DFT results

M'-YTaO4
functional: DD-r²SCANH with spin-orbit coupling
computed band gap: 6.6 eV
observed: optical gap 5.1 eV (at an unstated temperature, from absorption and luminescence, on a powder)

BiCl3 [P21/c]
functional: DFT (r2SCAN)
volume: 28 Å³ per atom
observed: BiCl3 (Pna21): volume 27.58 Å³/atom (diffraction)

orthorhombic BaSrAg2P2 [Pmma]
functional: HSEsol
computed least direct gap: 0.77 eV
density: 5.80 g/cm³
energy above competing phases: 9 meV/atom

rhombohedral Ca2BN2(N3) [R-3m]
functional: PET-MAD, harmonic (on a structure that the potential relaxed and DFT didn't)
lowest optical phonon at Γ (negative if imaginary) by a learned potential: 45 cm⁻¹
highest phonon at Γ without the LO shift by a learned potential: 2208 cm⁻¹
lowest phonon among the waves that double the cell (negative if imaginary) by a learned potential: 22 cm⁻¹
most imaginary phonon (negative, or 0 if there is none) by a learned potential: 0 cm⁻¹
top of the phonon spectrum by a learned potential: 2252 cm⁻¹
mean phonon frequency by a learned potential: 508 cm⁻¹

SmI2Br [C2/m]
functional: r²SCAN+rVV10
energy of formation: -1.8 eV per atom

In(IO3)3 [R-3]
functional: r²SCAN+rVV10
volume: 15 Å³ per atom
observed: volume 14.97 Å³/atom (293 K, diffraction)

KCuBr3 [P21/c]
functional: r²SCAN+rVV10
density: 4.18 g/cm³
energy above competing phases: -6 meV/atom
cohesive energy: 2.95 eV/atom

YbNiH5 [Immm]
functional: DFT (r2SCAN)
remark: the magnetic order is undecided
net moment: 0.0 μB per atom

rhombohedral Lu2Ni15Zn2 [R-3m]
functional: DFT (r2SCAN)
net moment: 0.3 μB per atom

orthorhombic CuTe [Pmmn], without spin polarization
functional: DFT (PBE)
density: 6.22 g/cm³
cohesive energy: 3.03 eV/atom
states at Fermi level: 0.36 per eV per atom
observed: CuTe (Pmmn): cohesive energy 578 kJ/mol, or 3 eV per atom (heats of formation); CuTe (orthorhombic, Pmmn): density 7.09 g/cm³ (298 K)

monoclinic Zn(OH)2 [P2_1], without spin polarization
functional: r²SCAN+rVV10
volume: 8 Å³ per atom
observed: Zn(OH)2 (P212121): volume 10.66 Å³/atom (120 K, diffraction)

rhombohedral MnVF6 [R-3]
functional: r²SCAN+U
largest atomic moment: 4.21 μB
magnetisation: 0.00 T
lead of parallel spins over the best other order: -2.7 meV per magnetic atom